| Formula | Space group | Theory | Result | experimental value |
|---|---|---|---|---|
| LuNiO3 | No. 62 | DFT (r2SCAN) | volume 10.2 Å3/atom | LuNiO3 (P21/c): volume 10.31 Å³/atom (diffraction) |
| Sb3O4I | No. 71 | the learned potential PET-MAD, at its own relaxed structure and not DFT's | MLIP-optimized volume 20.30 Å3/atom; formation energy (MLIP relaxation, no DFT) -1.196 eV per atom; MLIP E_hull (MLIP-relaxed structure) 46 meV/atom | - |
| Ti3Sn2 | No. 166 | DFT (r2SCAN) | volume 21.2 Å3/atom | - |
| K3VAs2 | No. 72 | DFT (r2SCAN) | magnetic moment per atom 0.33 μB per atom | - |